Calculated properties

formula  space group  case  method  remark  theoretical direct gap E_g,dir [eV]  observed
SnSiTe2F2  Pmn21  -  HSE06@PBE  -  1.095  -
molybdenum ditelluride (MoTe₂)  -  2D form  DFT-HSE06  -  1.706  -
zinc-blende CuCl  F-43m  +4.5% uniaxial strain along [110]  DFT-PBE  -  0.484  unstrained CuCl (F-43m): band gap = 3.5 eV (direct)
Hf₃S₄Se₂  -  2D form, +1.5% in-plane biaxial strain  HSE06@PBE  -  2.196  -
BGa₇P₈  Pm, no. 6  same cell size and shape as Ga₇BAs₈  DFT-r2SCAN  -  1.144  -
wurtzite ZnSe  P63mc  +3% biaxial strain in the (0001) plane, other dimensions held  GLLB-SC  -  1.833  unstrained ZnSe (wurtzite, P63mc): band gap = 2.79 eV (300 K, direct, light polarized normal to c, photoconductivity)
fluorite hafnium oxide  -  -  r2SCAN0  -  6.566  HfO2 (phase not stated): smallest direct gap = 5.9 eV
1T-HfSe2  P-3m1  +1.6% uniaxial strain along [11-20]  HSE06@PBE  -  2.194  unstrained HfSe2 (1T, P-3m1): smallest direct gap = 2.02 eV (reflectivity)
NbO₅Ta  Pmn2₁, no. 31  -  DFT-r2SCAN  -  3.338  -
GeSeSnTe  -  2D form, +0.8% uniaxial strain along the shortest lattice vector  HSE06@PBE  -  0.971  -
SnHfO4  Cmmm  -  GW (G0W0 from PBE)  -  3.682  -
Ge₂Sc₂Te₅  P3̄m1, no. 164  -  vdW-DF-cx  -  0.754  -
NaPSeTe  P3m1, no. 156  -  HSE06@PBE  -  0.336  -
Ge5SiN8  R-3m  +2% biaxial strain in the (0001) plane  HSE06@PBE  -  3.154  -
GeSi₉  R3m, no. 160  -  DFT-r2SCAN  -  1.748  -
Ga₂SeTe  P6̄m2, no. 187  at 4 GPa  GW (G0W0 from PBE)  doubtful: the step to a band edge, which was taken from another method's bands, may not hold here  0.911  GaTe0.5Se0.5 (alloy, monoclinic, C2/m): band gap = 1.8 eV (nanostructure, photoluminescence)
GeMg₄Si  P4/mmm, no. 123  +3% strain along the [100] axis, no transverse cell relaxation  r2SCAN+D3(BJ)  -  0.240  -
CdHg₃MgTe₆Zn  P1, no. 1  +3.6% strain along the [010] axis, no transverse cell relaxation  DFT (LDA)  doubtful: the gap is so narrow that the bands may be crossed or inverted  0.018  -
KO₂STa  P4mm, no. 99  -  HSE06@PBE  -  3.687  -
Ba₂Hf₃O₉Sr  Cmmm, no. 65  at 20 GPa  WC  -  3.762  -
BaHf₂O₅  C2/m, no. 12  -  HSE06@PBE  -  5.685  -
cotunnite-type calcium fluoride  -  [010] axis strained uniaxially by -2%  DFT-PBEsol  -  7.739  unstrained CaF2 (Fm-3m): smallest direct gap = 12.1 eV (far-UV reflectance)
tin carbide (SnC)  P6₃mc, no. 186  [11̄00] axis strained uniaxially by +1.5%  HSE03  -  1.493  -
zinc-blende GeSi  -  +1.5% (001) biaxial strain, out-of-plane dimension fixed  PBE0@PBE  -  2.747  -